Crystal & Space group & Theory & Result & observed \\
\hline
SrPt$_{2}$Cd$_{4}$ & #136 & r2SCAN meta-GGA & ε″ (interband, 0.5 eV) 35; ε″ (interband, 0.75 eV) 34; ε″ (interband, 1 eV) 30; ε″ (interband, 1.25 eV) 19; ε″ (interband, 1.5 eV) 21; ε″ (interband, 2 eV) 14 & - \\
Mg$_{3}$Pt$_{2}$Ga$_{3}$ & #63 & r2SCAN meta-GGA & E$_{form}$ -0.6 eV per atom & - \\
HfTa$_{5}$Mn$_{6}$ & #65 & r2SCAN meta-GGA & average Bader charge of Hf 1.27 e; average Bader charge of Ta 0.69 e; average Bader charge of Mn -0.79 e & - \\
YCo$_{3}$H$_{2}$ & #166 & r2SCAN meta-GGA & Y 4d orbital occupancy per atom 2.3; occupied Y 4d band centre relative to E$_{F}$ -3.26 eV; Co 3d orbital occupancy per atom 7.8; occupied Co 3d band centre relative to E$_{F}$ -2.55 eV; H 1s orbital occupancy per atom 1.2; occupied H 1s band centre relative to E$_{F}$ -6.52 eV & - \\
Na$_{3}$LuSi$_{2}$O$_{7}$ & #176 & r2SCAN meta-GGA & cell volume per atom 13 Å³ per atom & volume = 13.41 Å³/atom (diffraction) \\
Sr$_{4}$ZnIn$_{3}$ & #123 & r2SCAN meta-GGA & color coordinate L* 82; CIE a* 0.00; b* value -1; chroma in the CIE L*a*b* colour space 1 & - \\
Na$_{2}$PtIr$_{2}$Se$_{6}$ & #12 & r2SCAN meta-GGA & Bader volume averaged over Na sites 10.1 Å³; Bader volume averaged over Pt sites 18.1 Å³; Bader volume averaged over Ir sites 17.9 Å³; Bader volume averaged over Se sites 28.6 Å³ & - \\
Au$_{6}$Ga$_{2}$Al & #189 & r2SCAN meta-GGA & Au 5d orbital occupancy per atom 9.6; occupied Au 5d band centre relative to E$_{F}$ -5.06 eV; Ga 4s orbital occupancy per atom 1.4; occupied Ga 4s band centre relative to E$_{F}$ -6.83 eV; Ga 4p orbital occupancy per atom 2.4; occupied Ga 4p band centre relative to E$_{F}$ -4.30 eV & - \\
Y4Ga2Te & I-42d & r2SCAN meta-GGA & Bader volume averaged over Y sites 18.2 Å³; Bader volume averaged over Ga sites 36.3 Å³; Bader volume averaged over Te sites 39.1 Å³ & - \\
La$_{2}$MnPt$_{3}$Ga$_{4}$ & #115 & r2SCAN meta-GGA & logarithmic volume derivative of the magnetic moment 0.53; hydrostatic bulk modulus 113 GPa & - \\
CaCu$_{2}$Sn$_{2}$ & #12 & r2SCAN meta-GGA & Ca 3d projected DOS at the Fermi level (states/eV per Ca atom) 0.30; Cu 3d projected DOS at the Fermi level (states/eV per Cu atom) 0.093; Sn 5s projected DOS at the Fermi level (states/eV per Sn atom) 0.043; Sn 5p projected DOS at the Fermi level (states/eV per Sn atom) 0.45 & - \\
Ti$_{2}$RhC & #166 & r2SCAN meta-GGA & nearest-neighbour Ti–C distance 2.11 Å; nearest-neighbour Ti–Rh distance 2.69 Å & - \\
NASICON-type MnTi$_{4}$(PO$_{4}$)$_{6}$ & - & r2SCAN+U & bulk modulus B 116 GPa & - \\
SnV$_{2}$(PO$_{4}$)$_{3}$ & #5 & r2SCAN+U & average Bader charge of Sn 1.56 e; average Bader charge of V 2.22 e; average Bader charge of P 3.90 e; average Bader charge of O -1.48 e & - \\
SrSb$_{2}$Te$_{4}$ & #63 & r2SCAN+rVV10 & density-of-states mass of conduction electrons 0.27 mₑ; effective DOS N$_{c}$ (T = 300 K) 3.4e+18 per cm³; spacing of the two lowest CBs 0.00 eV; hole eff. mass 0.31 mₑ; density of states effective mass of holes 0.62 mₑ; N$_{V}$ (300 K) 1.2e+19 per cm³ & - \\
RuSnSr$_{3}$O$_{7}$ & I4mm, tetragonal & r2SCAN meta-GGA & ω$_{p}$ 1.90 eV; Fermi velocity v$_{F}$ (rms) 3.24 ×10⁵ m/s; ρ$_{0}$ × λ 49.3 ×10⁻¹⁶ Ω m²; lowest Drude plasma frequency 0.04 eV; ω$_{p}$,max 2.32 eV; resistivity × MFP along the best axis 32.9 ×10⁻¹⁶ Ω m² & - \\
UK$_{2}$RbTe$_{4}$ & P2/m, monoclinic & r2SCAN+rVV10 shifted to the HSE06 gap & 589 nm refractive index along an indicatrix axis inclined at 31° to a 2.29; RI at 589 nm (13° from the c axis) 2.72; index of refraction along b at a wavelength of 589 nm 2.46 & - \\
CdAsO$_{2}$F & #11 & HSE06 hybrid DFT & calculated electronic band gap 3.4 eV & - \\
ZnIn2Ga8 & P4/mmm & r2SCAN meta-GGA & magnitude of the In quadrupole coupling constant 6.66 MHz; highest In NQR frequency 1.11 MHz & - \\
La$_{10}$Sn$_{3}$Te$_{3}$ & #189 & r2SCAN meta-GGA & stiffness coefficient c$_{11}$ 98.2 GPa; stiffness coefficient c$_{12}$ 41.3 GPa; stiffness coefficient c$_{13}$ 27.9 GPa; stiffness coefficient c$_{33}$ 84.0 GPa; stiffness coefficient c$_{44}$ 25.6 GPa & - \\
C$_{14}$H$_{12}$BBrN$_{2}$O$_{2}$ & #12 & r2SCAN+rVV10 & O 2p orbital occupancy per atom 4.9; centre of gravity of the occupied O 2p states with respect to the top of the valence band -3.39 eV; N 2p orbital occupancy per atom 3.6; centre of gravity of the occupied N 2p states with respect to the top of the valence band -3.70 eV; Br 4p orbital occupancy per atom 5.0; centre of gravity of the occupied Br 4p states with respect to the top of the valence band -2.03 eV & - \\
SmAsO$_{4}$ & #141 & r2SCAN meta-GGA & stiffness coefficient c$_{11}$ 244 GPa; stiffness coefficient c$_{12}$ 39.1 GPa; stiffness coefficient c$_{13}$ 91.7 GPa; stiffness coefficient c$_{33}$ 312 GPa; stiffness coefficient c$_{44}$ 56.1 GPa; stiffness coefficient c$_{66}$ 14.7 GPa & - \\
C$_{9}$H$_{6}$N$_{2}$O$_{2}$S & #2 & r2SCAN+rVV10 & CBM effective mass 3.20 mₑ & - \\
SrZnSi & C2/m & r2SCAN meta-GGA & closest Si–Si contact distance 2.46 Å; nearest-neighbour Zn–Si distance 2.67 Å; nearest-neighbour Sr–Zn distance 3.09 Å & - \\
Pt$_{4}$GaBi$_{5}$ & #12 & r2SCAN meta-GGA & electronic density of states N(E$_{F}$) with SO coupling 0.46 per eV per atom & - \\
LiIn$_{3}$F$_{6}$ & #225 & r2SCAN meta-GGA & Bader volume averaged over Li sites 3.2 Å³; Bader volume averaged over In sites 19.7 Å³; Bader volume averaged over F sites 14.1 Å³ & - \\
TbOI & #129 & r2SCAN+rVV10 & density-of-states mass of conduction electrons 5.6 mₑ; effective DOS N$_{c}$ (T = 300 K) 3.4e+20 per cm³; spacing of the two lowest CBs 0.00 eV; hole eff. mass 0.70 mₑ; density of states effective mass of holes 3.6 mₑ; N$_{V}$ (300 K) 1.7e+20 per cm³ & - \\
ScNi$_{5}$B$_{2}$ & #71 & r2SCAN meta-GGA & ε″ (interband, 0.5 eV) 49; ε″ (interband, 0.75 eV) 50; ε″ (interband, 1 eV) 56; ε″ (interband, 1.25 eV) 43; ε″ (interband, 1.5 eV) 34; ε″ (interband, 2 eV) 22 & - \\
Sr2GaGeN & P21/m & r2SCAN meta-GGA & stiffness coefficient c$_{46}$ 4.0 GPa & - \\
Sr4CoHfO8 & Cmmm & HSE06 hybrid DFT & magnitude of the largest Co magnetic moment within atomic spheres 1.01 μB & - \\
Sr$_{2}$RhGa$_{3}$ & #194 & r2SCAN meta-GGA & ε″ (interband, 3 eV) 11; ε″ (interband, 5 eV) 6.3 & - \\
ZrNi2ZnAl4 & I4/mmm & r2SCAN meta-GGA & cell volume per atom 14 Å³ per atom & - \\